Computed values

In experiments on F2Sr (fluorite, Fm-3m) at ambient pressure, the bulk modulus is 69.87 GPa (300 K, adiabatic, ultrasonic pulse). Calculations on cubic F$_2$Sr [Fm$\bar{3}$m] (at 6 GPa) with PBEsol yield a bulk modulus B of 100 GPa.
With PW91, we obtain for AlInO$_3$ [R3m] ((0001) plane strained biaxially by +2.4%) a V/N of 11.7 Å³ per atom.
With LDA, we obtain for Nb2TiC3 [Immm] a formation energy from the elements of -0.78 eV per atom.
With vdW-DF-cx, we obtain for antifluorite Li$_2$Se (at 6 GPa) a harmonic average of the effective mass of holes over crystal directions of 0.550 mₑ.
Calculations on Cd$_2$SSe [P$\bar{4}$m2] ((001) plane strained biaxially by -0.8%) with MACE-MPA-0 (machine-learned potential) yield a total energy per atom referenced to zero strain of 0.402 meV per atom and an avg. in-plane stress (+ = tension) of -0.287 GPa.
Calculations on beta-Li$_3$Sb (ε_[111] = +1%, uniaxial) with PBEsol yield a lowest optical-branch frequency at the BZ center (negative for an imaginary mode) of 168.7 cm^-1.
With PBEsol, we obtain for Ca$_4$OSe$_3$ [Pm$\bar{3}$m] a bulk modulus B of 57 GPa.
In experiments on ZnTe (F-43m), the volume is 28.08 Å³/atom (diffraction). With PBE, we obtain for ZnTe [F-43m] a V/N of 29.5 Å³ per atom.